Simulation summary

Q: What does GGA-PBEsol give for the calcium iron silicide CaFe2Si2 (space group Fmmm)?
A: The mean atomic volume is 14.8 Å³ per atom.

Q: What does PET-OMat-S (machine-learned potential) give for the yttrium nickel fluoride Y2NiF8 (space group C2/m)?
A: The mean atomic volume is 13.4 Å³ per atom.

Q: What does r²SCAN give for Cu2GeS3 (space group Imm2)?
A: The mean atomic volume is 18.3 Å³ per atom.

Q: What does PET-MAD-S 1.6 (machine-learned potential) give for Pb2Ge5Se5Te2 (space group Imm2)?
A: The mean atomic volume is 26.9 Å³ per atom.

Q: What does r²SCAN give for Rb4Al5In intermetallic (space group Imm2)?
A: The mean atomic volume is 33.2 Å³ per atom.

Task: estimate the MACE-MPA-0 (machine-learned potential) result for MgTi2Co3 intermetallic (space group P4/mmm).
Answer: mean atomic volume 13.5 Å³ per atom

Task: estimate the optPBE-vdW result for Zr2RuRh intermetallic (space group Amm2).
Answer: mean atomic volume 18.2 Å³ per atom

Q: What does r²SCAN give for the scandium selenide Sc2Se3 (space group R-3c)?
A: The mean atomic volume is 24.4 Å³ per atom.

Task: estimate the N12 result for In3Ga2As2Sb3 (space group C2).
Answer: mean atomic volume 29.5 Å³ per atom

Q: What does PET-OMAD-S (machine-learned potential) give for GeSi5C2 (space group P3m1)?
A: The mean atomic volume is 14.8 Å³ per atom.

Task: estimate the HSE result for TaV2Ir3Rh3Co3 (space group P-1).
Answer: mean atomic volume 12.9 Å³ per atom

Task: estimate the PET-OMAD-S (machine-learned potential) result for Y2Pd2Ga intermetallic (space group P4/mbm).
Answer: mean atomic volume 20.3 Å³ per atom

Task: estimate the r²SCAN result for Sc6P2As3Sb (space group C2/m).
Answer: mean atomic volume 20.7 Å³ per atom

Q: What does r²SCAN+rVV10 give for the thallium rhenium bromide Tl2ReBr6 (space group C2/m) (remark: not the ground state)?
A: The mean atomic volume is 30.3 Å³ per atom.

Task: estimate the PET-OMat-S (machine-learned potential) result for monoclinic La2CoMnO6.
Answer: mean atomic volume 12.2 Å³ per atom

Q: What does PET-OMAD-S (machine-learned potential) give for NbIr intermetallic (space group Pmma)?
A: The mean atomic volume is 15.6 Å³ per atom.
As measured, NbIr (P4/mmm) has a volume of 15.68 Å³/atom (diffraction).